With r²SCAN, we obtain for Bi₂Si₂O₇ (space group C2/m) a net moment of 0.00 μB per atom.
Calculations on V₁₂Sr₁₆O₃₉ (space group P-1) with r²SCAN+U yield a volume of 12.5 Å³ per atom.
Calculations on In₄NiSr (space group Cmcm) with r²SCAN yield a net moment of 0.00 μB per atom.
With r²SCAN, against HSE06's band edges, we obtain for Cuᵢ in Y₂Ba₂O₅ (space group C2/m) a defect's acceptor level, above the valence-band top of 3.77 eV and a defect's deepest level, from the nearer band edge of 0.91 eV.
With r²SCAN, we obtain for the (0001) face of C14 Al₂Zr a surface energy of 1.67 J/m².
Calculations on Sb₄Te₃Se₃ (space group R3m) with r²SCAN+rVV10 yield a shear modulus of 20 GPa and a Young's modulus of 51 GPa.
With r²SCAN, we obtain for the (001) face of InNi₂Zr₂ (space group P4/mbm) (non-spin-polarized) a surface energy of 2.03 J/m².
Calculations on NbCsB₂O₆ (space group Pmn2₁) with HSE06+D3 yield a calculated band gap of 4.91 eV.
Calculations on the (001) face of IrSr₂O₅ (space group Pnma) with learned potential, on a structure that it relaxed and DFT didn't yield an adsorption energy of O by a learned potential, on a structure that it relaxed and DFT didn't of 2.87 eV, an adsorption energy of Cl by a learned potential, on a structure that it relaxed and DFT didn't of 0.27 eV and an adsorption energy of O less that of Cl by a learned potential, on a structure that it relaxed and DFT didn't of 2.60 eV.
Calculations on ThCaSb₂ (space group R-3m) with r²SCAN+rVV10 yield an energy of formation of -1.20 eV per atom.
Calculations on Ba7SrW16O48(TeO3)8 (space group Cm) with r²SCAN yield an energy of formation of -2.29 eV per atom.
Calculations on HgMg₄S₅ (space group R3m) with r²SCAN+rVV10 yield a bulk modulus of 61 GPa.
Calculations on ZnHgSe₂ (space group R3m) with r²SCAN+rVV10 yield a net moment of 0.00 μB per atom.
With r²SCAN+rVV10, we obtain for Sc₄P₃Te (space group P6₃/mmc) a surface energy of the lowest termination of the easiest face of 1.22 J/m² and a work function of the lowest termination of the easiest face of 4.73 eV.
In the lab, V5O9 (P-1) shows a volume of 10.09 Å³/atom (diffraction). Calculations on Magnéli phase V₅O₉ with r²SCAN+rVV10 yield a volume of 9.9 Å³ per atom.
Calculations on ZnMg₃O₄ (space group Pm-3m) with r²SCAN for the defects, against the other code's G0W0 band edges yield a p-type doping limit above G0W0's valence-band top of 0.32 eV and a n-type doping limit below G0W0's conduction-band bottom of 1.15 eV.